DFT results

CO8Sn3 [R3m, #160] by GGA-PBEsol -> electron band mass 0.34 m₀
O2Si [P6322, #182], at 2 GPa by Tersoff (force field) -> average volume per atom 16.1 A^3/atom [experiment: O2Si (P3221) at ambient pressure: volume 12.57 Å³/atom (diffraction)]
AuMg2NiPr [P4/nmm, #129] by GGA-PBE -> average volume per atom 21.3 A^3/atom
Al2NP [Pmn21, #31] by PBE+D3(BJ) -> isotropic shear modulus μ (Hill approximation) 59.44 GPa, modulus of elasticity (Hill average) 152.6 GPa
Nb2O5 [I4/mmm, #139] by GGA-PBEsol -> enthalpy of formation -2.59 eV atom⁻¹ [experiment: Nb2O5 (phase not stated): formation enthalpy -1898.7 kJ/mol, or -2.8112 eV/atom]
NV [Fm-3m, #225] by GGA-PBEsol (remark: without LO-TO splitting) -> highest-frequency Γ mode without LO–TO splitting 394 cm-1
vacancy-ordered double perovskite Cs2TeCl6 [Fm-3m], at 3 GPa by r²SCAN -> average volume per atom 28.2 A^3/atom [experiment: Cs2TeCl6 (Fm-3m) at ambient pressure: volume 31.69 Å³/atom (diffraction)]
AgAl2Cu [P4mm, #99] by rev-vdW-DF2 (remark: doubtful) -> average Fermi velocity 8.945 10⁵ m/s